Simulation summary

- orthorhombic GeSi3 (space group Fmm2, no. 42), biaxial ε∥ = -2%, (100) plane: Tersoff (force field) atomic volume 21.3 A^3/atom
- rhombohedral AsGaSe2Te (space group R3m, no. 160): PBE+D3(BJ) atomic volume 23.6 A^3/atom
- GeO2 (space group Fddd): PBEsol (remark: doubtful) atomic volume 16.5 A^3/atom [measured: GeO2 (P42/mnm): volume 9.20 Å³/atom (diffraction)]
- In2GaN3 (space group P3m1): PET-MAD-S 1.6 (machine-learned potential) atomic volume 14.2 A^3/atom
- monoclinic NbY (space group Cm, no. 8), [100] axis strained uniaxially by -2%: MACE-MPA-0 (machine-learned potential) (remark: doubtful: it relaxed to a cell whose proportions differ from the given one's by over 8%) atomic volume 24.6 A^3/atom
- trigonal Fe2Bi2Cs2O7 (space group P-3m1, no. 164): PBE+U atomic volume 22.8 A^3/atom
- diamond (carbon), biaxial ε∥ = +3%, (001) plane: r²SCAN+D3(BJ)-ATM atomic volume 5.9 A^3/atom [measured: unstrained C (Fd-3m): volume 5.67 Å³/atom (303 K, diffraction)]
- monoclinic Co2Ir (space group C2/c, no. 15), biaxial ε∥ = -2.25%, (001) plane: MACE-MPA-0 (machine-learned potential) atomic volume 11.8 A^3/atom
- Sn4S5Se3 (space group Pm): PBE+D3(BJ) atomic volume 23.7 A^3/atom
- tetragonal CoTmP2 (space group P4/nmm, no. 129): PBE atomic volume 15.7 A^3/atom
- Hg2ZnTe3 (space group C2), -0.5% uniaxial strain along [100]: PET-OMat-S+D3(BJ) (machine-learned potential) atomic volume 28.8 A^3/atom
- trigonal Sn4Ge9Pb3 (space group P3m1, no. 156): PBEsol atomic volume 28.8 A^3/atom
- tetragonal Ti3SrBa2O9 (space group P4mm, no. 99), biaxial ε∥ = +0.8%, (001) plane: PET-OMat-S+D3(BJ) (machine-learned potential) atomic volume 12.8 A^3/atom
- rhombohedral AlGaAsSb (space group R3m, no. 160): PBEsol atomic volume 25.7 A^3/atom
- tetragonal zirconia (space group P4_2/nmc, no. 137), pressure: 2 GPa: MACE-MPA-0+D3(BJ) (machine-learned potential) atomic volume 11.4 A^3/atom [measured: ZrO2 (P42/nmc) at ambient pressure: volume 11.13 Å³/atom (diffraction)]
- rhombohedral SiGe (space group R3m, no. 160), biaxial ε∥ = +0.5%, (0001) plane: PET-MAD-S 1.6 (machine-learned potential) atomic volume 21.6 A^3/atom